Crystal & Symmetry & System & experiment & Functional & Result \\
\hline
PtIn2 & Fm-3m & - & a = 6.353 Å (fluorite), density = 10.94 g/cm³ (damiaoite) & PBEsol & lattice parameter a 6.373 Å; mass density 10.90 g/cm3; mean distance to the closest neighbouring atom 2.760 Å; minimum distance from In to its nearest neighbors 2.760 Å; longest In bond length in the first coordination shell 2.760 Å \\
monoclinic WTiZrSi$_{6}$ & P2, no. 3 & - & - & r²SCAN & lattice parameter a 4.777 Å; unit cell dimension b 6.586 Å; c 4.779 Å; mass density 6.228 g/cm3; mean distance to the closest neighbouring atom 2.552 Å; β (conventional cell) 119.4 ° \\
cubic SnAuZnLi & F$\bar{4}$3m, no. 216 & - & - & r²SCAN & lattice parameter a 6.535 Å; mass density 9.233 g/cm3; mean distance to the closest neighbouring atom 2.830 Å; minimum distance from Sn to its nearest neighbors 2.830 Å; longest Sn bond length in the first coordination shell 2.830 Å \\
Ti3CN2 & P-3m1 & - & - & PBE & lattice parameter a 3.024 Å; c 7.405 Å; mass density 5.199 g/cm3; mean distance to the closest neighbouring atom 2.127 Å; minimum distance from C to its nearest neighbors 2.132 Å; longest C bond length in the first coordination shell 2.132 Å \\
tetragonal Ti$_{2}$AgLaO$_{6}$ & P4/mmm, no. 123 & +1.2% equibiaxial strain in (001) & - & PBE & lattice parameter a 3.938 Å; c 7.825 Å; mass density 5.999 g/cm3; mean distance to the closest neighbouring atom 2.108 Å; minimum distance from Ag to its nearest neighbors 2.785 Å; longest Ag bond length in the first coordination shell 2.893 Å \\
rhombohedral ordered Cs$_{2}$Hf$_{0.5}$Zr$_{0.5}$I$_{6}$ & R$\bar{3}$m, no. 166 & -1% equibiaxial strain in (10$\bar{1}$0) & - & PBEsol & lattice parameter a 8.183 Å; c 39.49 Å; mass density 5.101 g/cm3; mean distance to the closest neighbouring atom 3.101 Å; minimum distance from I to its nearest neighbors 2.824 Å; longest I bond length in the first coordination shell 2.848 Å \\
tetragonal ordered Sn$_{0.5}$Si$_{0.5}$O$_{2}$ & I4$_{1}$md, no. 109 & +2.4% equibiaxial strain in (001) & - & r²SCAN & lattice parameter a 6.524 Å; c 5.832 Å; mass density 5.640 g/cm3; mean distance to the closest neighbouring atom 1.810 Å; minimum distance from Sn to its nearest neighbors 2.032 Å; longest Sn bond length in the first coordination shell 2.059 Å \\
wurtzite magnesium telluride & P6$_{3}$mc, no. 186 & +0.75% equibiaxial strain in (0001) & unstrained MgTe (P63mc): a = 4.54, c = 7.395 Å; unstrained MgTe (wurtzite, P63mc): density = 3.85 g/cm³ & PBE & lattice parameter a 4.641 Å; c 7.453 Å; mass density 3.629 g/cm3; mean distance to the closest neighbouring atom 2.825 Å; minimum distance from Te to its nearest neighbors 2.825 Å; longest Te bond length in the first coordination shell 2.827 Å \\
monoclinic VZrS$_{4}$ & Pc, no. 7 & FM & - & PBEsol & lattice parameter a 5.860 Å; unit cell dimension b 6.150 Å; c 5.827 Å; mass density 4.278 g/cm3; mean distance to the closest neighbouring atom 2.397 Å; β (conventional cell) 91.55 ° \\
PtSn4-type Sn$_{4}$Ir & - & - & - & r²SCAN & lattice parameter a 6.346 Å; unit cell dimension b 11.66 Å; c 6.282 Å; mass density 9.534 g/cm3; mean distance to the closest neighbouring atom 2.761 Å; minimum distance from Ir to its nearest neighbors 2.761 Å \\
orthorhombic ordered SnS$_{0.5}$Se$_{0.5}$ & Amm2, no. 38 & - & - & rev-vdW-DF2 & lattice parameter a 4.194 Å; unit cell dimension b 4.186 Å; c 11.62 Å; mass density 5.675 g/cm3; mean distance to the closest neighbouring atom 2.671 Å; minimum distance from Se to its nearest neighbors 2.740 Å \\
beta-gallia & - & uniaxially strained by +1.5% along [100] & Ga2O3 (C2/m): a = 4.982, c = 13.433 Å (298 K, on the paper's own axes); unstrained Ga2O3 (β, C2/m): density = 5.95 g/cm³ & PBEsol & lattice parameter a 12.47 Å; unit cell dimension b 3.037 Å; c 5.785 Å; mass density 5.851 g/cm3; mean distance to the closest neighbouring atom 1.869 Å; minimum distance from Ga to its nearest neighbors 1.840 Å \\
monoclinic NbHf$_{3}$N$_{4}$ & C2/m, no. 12 & -1.2% equibiaxial strain in (010) & - & PBEsol & lattice parameter a 10.32 Å; unit cell dimension b 3.179 Å; c 5.450 Å; mass density 12.92 g/cm3; mean distance to the closest neighbouring atom 2.198 Å; minimum distance from N to its nearest neighbors 2.176 Å \\
trigonal AlIn$_{2}$P$_{2}$As & P3m1, no. 156 & - & - & r²SCAN & lattice parameter a 4.115 Å; c 10.12 Å; mass density 4.403 g/cm3; mean distance to the closest neighbouring atom 2.478 Å; minimum distance from P to its nearest neighbors 2.358 Å; longest P bond length in the first coordination shell 2.564 Å \\
SnGeSi & Imm2 & +0.8% biaxial strain in the (100) plane & - & r²SCAN & lattice parameter a 4.110 Å; unit cell dimension b 12.61 Å; c 5.942 Å; mass density 4.732 g/cm3; mean distance to the closest neighbouring atom 2.493 Å; minimum distance from Sn to its nearest neighbors 2.609 Å \\
ScAsSe$_{2}$Te & - & 2D slab & - & PBEsol & lattice parameter a 3.881 Å; mean distance to the closest neighbouring atom 2.707 Å; thickness between the outermost atoms 6.388 Å \\
orthorhombic MnMgCsF$_{6}$ & Imma, no. 74 & - & - & PBE+U & lattice parameter a 7.253 Å; unit cell dimension b 7.754 Å; c 10.31 Å \\
monoclinic indium(II) selenide & - & uniaxially strained by +2.25% along [010] & unstrained InSe (phase not stated): density = 5.55 g/cm³ & PBE+D3(BJ) & lattice parameter a 11.87 Å; unit cell dimension b 4.233 Å; c 4.416 Å; mass density 6.187 g/cm3; mean distance to the closest neighbouring atom 2.683 Å; minimum distance from Se to its nearest neighbors 2.683 Å \\
RuNiAl2 & P4/mmm & -1% biaxial strain in the (110) plane & - & PBEsol & lattice parameter a 2.965 Å; c 5.619 Å; mass density 7.183 g/cm3; mean distance to the closest neighbouring atom 2.508 Å; minimum distance from Ni to its nearest neighbors 2.505 Å; longest Ni bond length in the first coordination shell 2.965 Å \\
tetragonal Cu$_{3}$Ba$_{2}$LuO$_{6}$ & P4/mmm, no. 123 & - & a = 3.84, c = 11.841 Å (diffraction) & r²SCAN & lattice parameter a 3.823 Å; c 11.93 Å; mass density 7.013 g/cm3; mean distance to the closest neighbouring atom 2.065 Å; minimum distance from Ba to its nearest neighbors 2.756 Å; longest Ba bond length in the first coordination shell 2.941 Å \\
rhombohedral CoFeSi$_{4}$ & R$\bar{3}$m, no. 166 & -1.2% equibiaxial strain in (0001) & - & PBEsol & lattice parameter a 3.734 Å; c 18.75 Å; mass density 4.996 g/cm3; mean distance to the closest neighbouring atom 2.303 Å; minimum distance from Si to its nearest neighbors 2.300 Å; longest Si bond length in the first coordination shell 2.323 Å \\
VSn2 & Fddd & -0.8% uniaxial strain along [010] & VSn2 (Fddd): a = 5.485, b = 9.488, c = 18.667 Å (diffraction, on the paper's own axes) & PBEsol & lattice parameter a 5.458 Å; unit cell dimension b 9.279 Å; c 18.55 Å; mass density 8.156 g/cm3; mean distance to the closest neighbouring atom 2.746 Å; minimum distance from Sn to its nearest neighbors 2.759 Å \\
TaWS3Se & - & sheet, +2% uniaxial strain in its plane, at right angles to a shortest lattice vector & - & PBEsol & lattice parameter a 3.247 Å; unit cell dimension b 5.772 Å; mean distance to the closest neighbouring atom 2.442 Å; thickness between the outermost atoms 3.248 Å; minimum distance from W to its nearest neighbors 2.413 Å; longest W bond length in the first coordination shell 2.559 Å \\
trigonal BeMgO$_{2}$ & P3m1, no. 156 & uniaxially strained by +0.5% along [1$\bar{1}$00] & - & PBEsol & lattice parameter a 3.016 Å; c 4.812 Å; mass density 2.872 g/cm3; mean distance to the closest neighbouring atom 1.717 Å; minimum distance from Be to its nearest neighbors 1.588 Å; longest Be bond length in the first coordination shell 1.588 Å \\
wurtzite aluminium nitride & P6$_{3}$mc, no. 186 & uniaxially strained by -1.5% along [11$\bar{2}$0] & unstrained AlN (P63mc): a = 3.112, c = 4.98 Å; unstrained AlN (hexagonal, P63mc): density = 3.26 g/cm³ (theoretical) & PBE & lattice parameter a 3.127 Å; c 5.031 Å; mass density 3.227 g/cm3; mean distance to the closest neighbouring atom 1.893 Å; minimum distance from Al to its nearest neighbors 1.893 Å; longest Al bond length in the first coordination shell 1.912 Å \\
tetragonal Co$_{8}$Mo$_{3}$Ti & P$\bar{4}$m2, no. 115 & - & - & PBEsol & lattice parameter a 4.636 Å; c 6.547 Å; mass density 9.525 g/cm3; mean distance to the closest neighbouring atom 2.433 Å \\
orthorhombic Ti$_{3}$TaSi$_{4}$ & Pmmm, no. 47 & +1% equibiaxial strain in (100) & - & PBE & lattice parameter a 3.561 Å; unit cell dimension b 4.447 Å; c 7.644 Å; mass density 5.992 g/cm3; mean distance to the closest neighbouring atom 2.605 Å; minimum distance from Ti to its nearest neighbors 2.587 Å \\
orthorhombic stannous sulfide & Pnma, no. 62 & - & a = 11.188, b = 3.977, c = 4.318 Å (295 K, powder XRD, on the paper's own axes), density = 5.22 g/cm³ (orthorhombic, 298 K) & rVV10 & lattice parameter a 11.53 Å; unit cell dimension b 4.066 Å; c 4.432 Å; mass density 4.821 g/cm3; mean distance to the closest neighbouring atom 2.682 Å \\
monoclinic ordered Al$_{0.5}$Sc$_{0.25}$In$_{0.25}$N & P2/m, no. 10 & uniaxially strained by +2.4% along [001] & - & r²SCAN & lattice parameter a 5.285 Å; unit cell dimension b 3.039 Å; c 5.461 Å; mass density 5.448 g/cm3; mean distance to the closest neighbouring atom 2.121 Å; minimum distance from Al to its nearest neighbors 2.058 Å \\
LiAg2Al & P4/mmm & +1.5% biaxial strain in the (001) plane & - & PBE & lattice parameter a 3.262 Å; c 6.133 Å; mass density 6.353 g/cm3; mean distance to the closest neighbouring atom 2.767 Å; minimum distance from Li to its nearest neighbors 2.764 Å; longest Li bond length in the first coordination shell 2.764 Å \\
rhombohedral Al$_{2}$YLaO$_{6}$ & R32, no. 155 & uniaxially strained by -1% along [0001] & - & PBE & lattice parameter a 5.372 Å; c 12.87 Å; mass density 5.850 g/cm3; mean distance to the closest neighbouring atom 2.001 Å; minimum distance from La to its nearest neighbors 2.408 Å; longest La bond length in the first coordination shell 2.408 Å \\
orthorhombic SnSi$_{2}$O$_{6}$ & C222, no. 21 & +1.5% equibiaxial strain in (001) & - & PBEsol & lattice parameter a 5.319 Å; unit cell dimension b 9.686 Å; c 5.762 Å; mass density 3.030 g/cm3; mean distance to the closest neighbouring atom 1.664 Å; minimum distance from O to its nearest neighbors 1.630 Å \\